DFT results

Formula  Symmetry  Case  Method  Remark  Result  experiment
Ga2Al3N5  R3m  -  PBEsol  -  calculated band gap E_g 2.63 eV  Al0.6Ga0.4N (alloy, wurtzite, P63mc): band gap = 4.72 eV (film, 295 K, optical transmission)
CuScTe2  I-42d  -  LDA  doubtful  hole effective mass (harmonic mean over directions) 1.701 m₀  -
BaMg4Ga2Si  P4/mmm  -  WC  -  N(E) within ~0.2 eV of E_F 0.344 states/eV per atom  -
intermetallic FePdCu2  #99  -  PET-OMat-S (machine-learned potential)  -  lowest zone-centre optic mode frequency (negative when imaginary) 114.3 cm^-1  -
magnesium osmium ruthenium oxide Mg2OsRuO8  #3  -  PBEsol+DMFT  -  maximum long-time d-shell magnetic moment in the paramagnetic phase 1.467 Bohr magnetons; largest instantaneous d-shell magnetic moment 2.087 Bohr magnetons  -
orthorhombic silicon disulfide  #72  -3% uniaxial strain along [100]  PBEsol+D3(BJ)  doubtful: it relaxed to a cell whose proportions differ from the given one's by over 8%  E(ε) − E(0) 0.430 meV atom⁻¹; uniaxial stress σ (positive in tension) -0.184 GPa  -
In5P3Sb2  I-4m2  -  SCAN  -  volume 28.9 Å3/atom  -
intermetallic Ti3Al2  #166  -  PBEsol  without LO-TO splitting  highest Γ-point phonon frequency 348 cm^-1  -
ordered RbBr0.75I0.25  #65  -  r2SCAN  -  volume 43.8 Å3/atom  -
MoGe  P213  -  PBEsol  -  mass density 9.271 g/cm³; mean distance to the closest neighbouring atom 2.483 Å; a 4.943 Å; average Mo-site bond length (13 nearest neighbors) 2.828 Å  -
Cu2CdZrS2Se2  #42  -  PBEsol  without LO-TO splitting  highest Γ-point phonon frequency 358 cm^-1  -
strontium silver lead chloride SrAg2PbCl6  #148  -  MN12-SX  -  calculated minimum vertical band gap 4.787 eV  -